Simulation summary

## Ag2CuAl2 (0 0 1) surface (C2/m, no. 12), 13.9 Å slab
DFT-PBE results
calculated E_gap: 0.00 eV

## MoPt2-type VPt2 (0 1 0) surface, 5.7 Å slab
DFT-PBEsol results
calculated E_gap: 0.00 eV

## beta-Si3N4 (P63/m), (0001) surface, 4.4 Å film
PBE0@PBE results
calculated E_gap: 3.41 eV
lab value: bulk Si3N4 (amorphous): band gap 5.0 eV (approximate value)

## WSSe (R3m, no. 160)
DFT-HSE06 results
calculated E_gap: 1.35 eV
lab value: WSSe (R3m): optical gap 1.77 eV (film, 1 layer, 295 K, micro-photoluminescence peak)